DFT results

With GGA-PBE, we obtain for SrFe4Pb2 (space group I4/mcm) a maximum spin magnetic moment on a single atom of 2.470 Bohr magnetons.

Calculations on strontium nickel molybdenum oxide (Sr4NiMoO8) (space group Cmmm, orthorhombic) with PBE+U yield a maximum spin magnetic moment on a single atom of 1.780 Bohr magnetons.

With PBE+U, we obtain for lithium silver chromium oxide (Li3AgCr2O6) (space group C2/m, monoclinic) a maximum spin magnetic moment on a single atom of 2.240 Bohr magnetons.

With r²SCAN, we obtain for magnesium cobalt oxide (MgCoO2) (space group R-3m, rhombohedral) a maximum spin magnetic moment on a single atom of 2.661 Bohr magnetons.

With GGA-PBE, we obtain for CrF2 (space group P21/c) (+2.25% uniaxial strain along [100], other dimensions held) a maximum spin magnetic moment on a single atom of 4.059 Bohr magnetons. Measurements on unstrained CrF2 (distorted rutile, P21/c) find an ordered moment of 4 μB (for Cr).

Calculations on zinc nickel oxide (Zn2Ni3O5) (space group R-3m, rhombohedral) (↑↓↑↓ spin stacking of (11-20) planes) with PBEsol+U yield a maximum spin magnetic moment on a single atom of 1.775 Bohr magnetons.

Calculations on tin titanium niobium oxide (Sn2TiNbO6) (space group P4/mmm, tetragonal) with LDA (remark: doubtful) yield a maximum spin magnetic moment on a single atom of 0.000 Bohr magnetons.

Calculations on barium iron niobium oxide (Ba2FeNbO6) (space group P4/mmm, tetragonal) (under an applied pressure of 7.5 GPa) with PBEsol+U yield a maximum spin magnetic moment on a single atom of 4.377 Bohr magnetons.

Calculations on a 2D form of FeGaO2I2 with rSCAN yield a maximum spin magnetic moment on a single atom of 3.837 Bohr magnetons.

With r²SCAN, we obtain for Mn2SSe (space group R-3m, rhombohedral) (+4.5% equibiaxial strain in (0001)) a maximum spin magnetic moment on a single atom of 4.392 Bohr magnetons, an energy difference ΔE with respect to the unstrained lattice of 31.65 meV per atom and an average in-plane stress (tensile positive) of 5.944 GPa.

Calculations on Ni2TeSe2O8 (space group C2/c, monoclinic) with r²SCAN yield a maximum spin magnetic moment on a single atom of 1.690 Bohr magnetons.

With PBEsol+U, we obtain for cubic perovskite KNiF3 (space group Pm-3m) a maximum spin magnetic moment on a single atom of 1.802 Bohr magnetons. In the lab, KNiF3 (Pm-3m) shows an ordered moment of 2.2 μB (cubic, for Ni, 4.2 K).

Calculations on vanadium silver oxide (V7AgO12) (space group C2/m, monoclinic) with PBE+U yield a maximum spin magnetic moment on a single atom of 1.910 Bohr magnetons.

With GGA-PBEsol, we obtain for Mn2SeTe (space group Cm, monoclinic) (+2% equibiaxial strain in (010)) a maximum spin magnetic moment on a single atom of 4.049 Bohr magnetons, an energy difference ΔE with respect to the unstrained lattice of 3.338 meV per atom and an average in-plane stress (tensile positive) of 1.120 GPa.

With GGA-PBEsol, we obtain for LiNbO3-type MnSnO3 (-1% equibiaxial strain in (0001)) (remark: doubtful: differences from other cells or methods may come from unequal k-meshes, smearings or other settings) a maximum spin magnetic moment on a single atom of 3.872 Bohr magnetons.

With HSEsol, we obtain for magnesium copper oxide (MgCuO2) (space group P-6m2, hexagonal) a maximum spin magnetic moment on a single atom of 0.772 Bohr magnetons.

With GGA-PBEsol, we obtain for α-Cr2O3 (under an applied pressure of 10 GPa) a maximum spin magnetic moment on a single atom of 2.435 Bohr magnetons. Experimentally, Cr2O3 (R-3c) at ambient pressure has an ordered moment of 2.8 μB (for Cr, 4.2 K).

With r²SCAN, we obtain for Co2TiO5 (space group Cmcm) a maximum spin magnetic moment on a single atom of 0.000 Bohr magnetons.

With GGA-PBE, we obtain for niobium titanium oxide (NbTi3O8) (space group C222, orthorhombic) a maximum spin magnetic moment on a single atom of 0.107 Bohr magnetons.

With GGA-PBE, we obtain for Fe2HF (space group P-4m2, tetragonal) (under an applied pressure of 6 GPa) (remark: doubtful) a maximum spin magnetic moment on a single atom of 2.698 Bohr magnetons.

With r²SCAN, we obtain for CuCo2As2O8 (space group P1, triclinic) a maximum spin magnetic moment on a single atom of 2.750 Bohr magnetons.

With GGA-PBE, we obtain for MnCoSn2O6 (space group R3) (-1.5% biaxial strain in the (0001) plane) (remark: not the ground state) a maximum spin magnetic moment on a single atom of 4.393 Bohr magnetons, an energy difference ΔE with respect to the unstrained lattice of 5.314 meV per atom and an average in-plane stress (tensile positive) of -4.529 GPa.

With r²SCAN, we obtain for orthorhombic PVO4 (space group Cmcm, orthorhombic) ((001) in-plane biaxial strain of -2.25%, no out-of-plane cell relaxation) a maximum spin magnetic moment on a single atom of 1.883 Bohr magnetons and an average in-plane stress (tensile positive) of -8.348 GPa. Experiment gives PVO4 (Cmcm) an ordered moment of 0.8 μB (for V, at 2 K, by neutron diffraction, on a powder).

With B3LYP, we obtain for cobalt zinc telluride (CoZnTe2) (space group P-4m2, tetragonal) (+1.5% equibiaxial strain in (001)) a maximum spin magnetic moment on a single atom of 2.260 Bohr magnetons.

Calculations on lithium manganese oxide (LiMn5O8) (space group R3m, rhombohedral) with r²SCAN yield a maximum spin magnetic moment on a single atom of 4.420 Bohr magnetons.

With PBE+U, we obtain for Li3MnFe2O6 (space group C2/m) a maximum spin magnetic moment on a single atom of 4.260 Bohr magnetons.

Calculations on cesium gold manganese chloride (Cs2AuMnCl6) (space group P-3m1, trigonal) with HSEsol yield a maximum spin magnetic moment on a single atom of 4.480 Bohr magnetons.

Calculations on MnPS3 (space group C2/m) with LDA yield a maximum spin magnetic moment on a single atom of 3.993 Bohr magnetons. In experiments on it, the ordered moment is 4.43 μB (monoclinic layered, antiferromagnetic, for Mn, neutron powder diffraction).

With PBE+U, we obtain for LiSbVO4 (space group P4322, tetragonal) a maximum spin magnetic moment on a single atom of 1.020 Bohr magnetons.

With PBEsol+U, we obtain for manganese sulfide (MnS) (space group R-3m, rhombohedral) a maximum spin magnetic moment on a single atom of 4.504 Bohr magnetons. Experimentally, MnS (α, Fm-3m) has an ordered moment of 5 μB (for Mn, low temperature, neutron diffraction).

With HSE, we obtain for V2SSe3 (space group P3m1, trigonal) (with the lattice vectors of Nb2SSe3) a maximum spin magnetic moment on a single atom of 1.227 Bohr magnetons.

With GGA-PBEsol, we obtain for YVO3 (space group Pm-3m) (remark: doubtful) a maximum spin magnetic moment on a single atom of 0.371 Bohr magnetons. As measured, YVO3 (Pnma) has an ordered moment of 1.72 μB (for V, at 10 K, by neutron diffraction, on a single crystal).